Comparing methods with experiment: lattice constant a

Nb5Ge3 (P63/mcm)
- calculated, r²SCAN: 7.673 Å
- experiment: 7.72 Å (hexagonal, impurity phase in deposited Nb3Ge, X-ray diffraction)

AuCrS2 (R3m)
- calculated, PBE: 3.54 Å
- experiment: 3.482 Å (diffraction)

1T-LiTiSe2 (P-3m1)
- calculated, PBEsol: 3.559 Å
- experiment: 3.64 Å (powder X-ray diffraction)
- experiment: 3.644 Å

Eu3Ir4Ge4 (I-43m)
- calculated, PBE+U: 7.746 Å
- experiment: 7.658 Å (diffraction)

LaCrGe3 (P63/mmc)
- calculated, PBE: 6.211 Å
- calculated, PBEsol: 6.126 Å
- experiment: 6.2 Å (295 K, diffraction)

Fe3Ge (Pm-3m)
- calculated, PBE: 3.637 Å
- calculated, PBEsol: 3.584 Å
- calculated, r²SCAN: 3.666 Å
- experiment: 3.66 Å (cubic L1_2 (ε1))

Ni3CdN (Pm-3m)
- calculated, PBEsol: 3.797 Å
- calculated, PBE: 3.861 Å
- experiment: 3.848 Å (powder XRD)
- experiment: 3.852 Å (powder)

YH3O3 (P63/m)
- calculated, LDA: 6.133 Å
- experiment: 6.261 Å (diffraction)
- experiment: 6.268 Å (hexagonal)
- experiment: 6.24 Å (Y(OH)3 type)
- experiment: 6.245 Å (hexagonal)

rhombohedral TiF3
- calculated, rev-vdW-DF2: 5.551 Å
- calculated, r2SCAN-L: 5.315 Å
- calculated, vdW-DF2: 5.637 Å
- calculated, PBE0: 5.569 Å
- calculated, r²SCAN: 5.35 Å
- calculated, SCAN: 5.52 Å
- calculated, HSE06: 5.571 Å
- calculated, r2SCAN0: 5.367 Å
- experiment: 5.44 Å (VF3 type)
- experiment: 5.426 Å (VF3 type)
- experiment: 5.434 Å (diffraction)

SmTlSe2 (R-3m)
- calculated, PBEsol: 4.238 Å
- experiment: 4.27 Å (α-NaFeO2 type)

ZnCl2 (P42/nmc)
- calculated, PBE+D3(BJ): 3.675 Å
- calculated, r2SCAN+D3(BJ): 3.667 Å
- experiment: 3.7 Å (γ)

NaTbSe2 (R-3m)
- calculated, PBEsol: 4.112 Å
- experiment: 4.142 Å (α-NaFeO2 type, hexagonal axes)

Sb16Te3 (R-3m)
- calculated, PBE+D3(BJ): 4.318 Å
- experiment: 4.282 Å (powder, 90 K, diffraction)

Ca2NI (R-3m)
- calculated, PBEsol: 3.761 Å
- experiment: 3.809 Å

9R Li
- calculated, r²SCAN: 3.075 Å
- calculated, PBEsol: 3.054 Å
- experiment: 3.101 Å (9-layer polytype, polycrystal, 20 K, neutron powder diffraction by Berliner et al.)

shandite Ni3Sn2S2
- calculated, PBEsol: 5.421 Å
- calculated, PBE: 5.555 Å
- experiment: 5.471 Å (powder neutron diffraction at room temperature)